Calculated properties

cubic Mn₂Ge₃O₈ (space group No. 212) by r2SCAN+U => calculated energy band gap 2.74 eV
hexagonal LaMgTl (space group No. 189) by DFT-r2SCAN => mean atomic volume 28.6 Å³ per atom [measured: volume 28.07 Å³/atom (diffraction)]
hexagonal TiCrAs (space group No. 189), (20-21) slab by DFT-r2SCAN => electron work function 3.99 eV
monoclinic Rb₅GdMo₄O₁₆ (space group No. 10) by r2SCAN+U => bulk modulus B0 37 GPa
tetragonal Ag₃Hg₂In₃Te₈ (space group No. 81), (001) slab by r2SCAN+rVV10 => surface energy γ 0.24 J/m^2
monoclinic ZnN₂H₄Te (space group No. 4), scheme: MBD-FI, parts: layers by HSE06+TS (on r2SCAN+rVV10's structures) => exfoliation energy per unit area (HSE06+TS-vdW) 26.5 meV/Å²
orthorhombic Ag₂CuPS₄ (space group No. 31) by DFT-r2SCAN => ρ_calc 4.58 g/cm³, decomposition energy ΔEd (compound minus competing phases) 19 meV/atom, cohesive energy of the solid 3.39 eV/atom
triclinic Y₇InCr₈Te₈O₄₈ (space group No. 2) by r2SCANh => magnetization M 0.00 μ_B/atom
Fe2VSe3 (space group P21/m) by r2SCAN+rVV10 => formation enthalpy -0.58 eV/atom
triclinic MgAg₇Zn₄ (space group No. 2) by DFT-r2SCAN => formation enthalpy -0.06 eV/atom
monoclinic ICl (space group No. 14) by r2SCAN+rVV10 => formation enthalpy -0.25 eV/atom [measured: formation enthalpy -8.4 kcal/mol, or -0.182 eV/atom (298 K)]
orthorhombic W₂₃TcN₄₈ (space group No. 21) by r2SCANh => mean atomic volume 20.6 Å³ per atom
skutterudite Co₂Sn₃Se₃ by DFT-HSE06 => calculated energy band gap 0.93 eV
tetragonal Y₂SnTe (space group No. 123) by r2SCAN+rVV10 => formation enthalpy -1.28 eV/atom
Ti2PtN (space group Cmcm), neutral N vacancy, N-rich by DFT-r2SCAN => E_form 4.11 eV
triclinic Co₈(BO₄)(PO₄)₃F₄ (space group No. 1) by r2SCAN+U => ρ_calc 4.41 g/cm³, decomposition energy ΔEd (compound minus competing phases) 55 meV/atom